HfZrTi$_2$O$_8$ (Cmm2)
functional: DFT (PBE)
energy of formation: -3.2 eV per atom

LiPdIn$_2$ (Fm-3m)
functional: MACE-MPA-0 (machine-learned potential)
energy of formation: -0.5 eV per atom

MnFe$_2$Pt$_9$ (P4/mmm)
functional: DFT (PBE)
energy of formation: -0.2 eV per atom

SrZn$_2$As$_2$ (P-3m1)
functional: PBEsol+D3
energy of formation: -0.6 eV per atom

InGaN$_2$ (P3m1), ordered P3m1 structure with 12% unlike-atom pairs
functional: DFT (PBE)
remark: doubtful: it includes the strain energy of another functional's geometry
energy of formation: -0.1 eV per atom

cubic perovskite AlBiO$_3$ (Pm-3m)
functional: DFT-LDA
energy of formation: -2.5 eV per atom

Zr2SiO3 (P-6m2)
functional: DFT (PBE)
energy of formation: -1.9 eV per atom

CdHg$_4$Se$_5$ (I-4m2)
functional: DFT (PBEsol)
energy of formation: -0.3 eV per atom

MgZn$_5$O$_6$ (Cm)
functional: DFT (PBE)
energy of formation: -1.6 eV per atom

Gd$_2$Au$_2$GaBi (P-6m2)
functional: r2SCAN meta-GGA
remark: doubtful: it includes the strain energy of another functional's geometry
energy of formation: -0.7 eV per atom

RuGeO$_4$ (Cmmm)
functional: revPBE
remark: doubtful: it includes the strain energy of another functional's geometry
energy of formation: -1.1 eV per atom

K$_3$TaBi$_2$O$_9$ (P4/mmm)
functional: TPSS
remark: doubtful: it includes the strain energy of another functional's geometry
energy of formation: -1.6 eV per atom

PtNi$_5$Si$_3$ (Amm2)
functional: DFT (PBEsol)
energy of formation: -0.6 eV per atom

Ti$_3$Ag$_5$ (P4/mmm)
functional: DFT (PBEsol)
energy of formation: 0.0 eV per atom

LaBiAl$_2$O$_6$ (P4$_2$/mcm)
functional: DFT (PBEsol)
energy of formation: -2.7 eV per atom

HfZrO$_4$ (Pban)
functional: DFT (PBE)
energy of formation: -3.5 eV per atom

SnSiO4 (I-4)
functional: SCAN
remark: doubtful: it includes the strain energy of another functional's geometry
energy of formation: -2.2 eV per atom

Sr2NbSnO6 (P4/mmm)
functional: LAK
remark: doubtful: it includes the strain energy of another functional's geometry
energy of formation: -2.8 eV per atom

Mn$_2$Pt$_2$GaBi (R3m), FM
functional: DFT (PBEsol)
remark: doubtful: it includes the strain energy of another functional's geometry
energy of formation: -0.1 eV per atom

ScAlSi (P-6m2)
functional: DFT (PBEsol)
energy of formation: -0.5 eV per atom

Sn$_2$ZrTiO$_6$ (P4/mmm)
functional: DFT (PBEsol)
energy of formation: -2.3 eV per atom

NaNO2 (Imm2)
functional: PBEsol+D3(BJ)
remark: doubtful: it includes the strain energy of another functional's geometry
energy of formation: -1.0 eV per atom
experiment: formation enthalpy = -359 kJ/mol (at 298 K)

InB5P6 (Cm)
functional: PET-OMAD-S (machine-learned potential)
energy of formation: -0.2 eV per atom

ScTe (P63/mmc), started as P63/mmc
functional: DFT (PBEsol)
energy of formation: -1.2 eV per atom